Calculated properties

With PBEsol, we obtain for BiSbO4 (bismuth antimonate) (Cmmm) (at 12 GPa) (remark: without LO-TO splitting) a highest phonon wavenumber at q = 0 (without LO–TO splitting) of 760 cm^-1. As measured, BiSbO4 (C2/c) at ambient pressure has a highest zone-centre phonon of 783 cm⁻¹ (powder, Raman).

Calculations on Ag2GaAlS4 (I-4) with PET-OMAD-S (machine-learned potential) yield a modulus of rigidity (Hill average) of 19.30 GPa, a polycrystalline Young's modulus (Hill) of 53.01 GPa, a stiffness matrix element C11 of 89.54 GPa, a stiffness matrix element C12 of 65.07 GPa, a stiffness matrix element C13 of 59.95 GPa and a stiffness matrix element C33 of 82.50 GPa.

Calculations on the barium niobium titanium oxide Ba2NbTiO6 (P4/mmm) with LDA yield a V/N of 12.8 Å³ per atom.

With RPBE, we obtain for GaSc2N3 (P3m1) a calculated VBM–CBM gap of 2.24 eV.

With PET-MAD-S 1.6 (machine-learned potential), we obtain for intermetallic AgAl (R-3m) (starting from the CuPt-type structure) a V/N of 16.5 Å³ per atom.

With LDA, we obtain for intermetallic CoPdPt (P3m1) (cell parameters taken from CoPdNi) a net magnetic moment μ of 0.80 μB/atom.

Calculations on Cu3NbS2Se2 (Cmm2) (+0.5% isotropic strain within the (001) plane) with r2SCAN yield a lattice parameter a of 7.801 Å, a b-axis length of 8.050 Å, a length of lattice vector c of 5.561 Å, a density ρ of 4.808 g/cm3, an average nearest-neighbor distance ⟨dNN⟩ of 2.353 Å and a shortest Se–X distance (X in the first shell) of 2.440 Å.

Calculations on the gallium scandium aluminum oxide GaScAl2O6 (Imm2) with mBJ yield a CBM effective mass of 0.89 m_0.

Calculations on Bi2GeSb2Te7 (P-3m1) with rev-vdW-DF2 (remark: doubtful: the gap is so narrow that the bands may be inverted) yield a directionally averaged hole effective mass (harmonic mean) of 0.051 m_0.

With LDA, we obtain for GaInBN3 (Cmcm) (remark: doubtful: it includes the strain energy of another functional's geometry) a formation energy of -0.21 eV/atom.

With PBEsol, we obtain for ordered W0.5Mo0.5N (Imm2) a V/N of 9.9 Å³ per atom.

Calculations on AlBGa2N4 (P3m1) with r²SCAN+rVV10 yield a CBM effective mass of 0.30 m_0.

With PBE, we obtain for ordered Cd0.5Zn0.5S (P3m1) a V/N of 23.0 Å³ per atom.

Calculations on F2N2PbSi (Cmmm) with LDA yield a near-Fermi-level density of states (DOS, window half-width ≈ 0.2 eV) of 0.404 states/eV per atom.

Calculations on Al3AsGa3P5 (P1) (at 0.5 GPa) with PBE yield a lattice parameter a of 5.533 Å, a b-axis length of 6.772 Å, a length of lattice vector c of 7.823 Å, a density ρ of 3.400 g/cm3, an average nearest-neighbor distance ⟨dNN⟩ of 2.384 Å and a shortest Al–X distance (X in the first shell) of 2.375 Å.

With PET-OMat-S (machine-learned potential), we obtain for rhombohedral perovskite AlBiO3 a V/N of 11.4 Å³ per atom.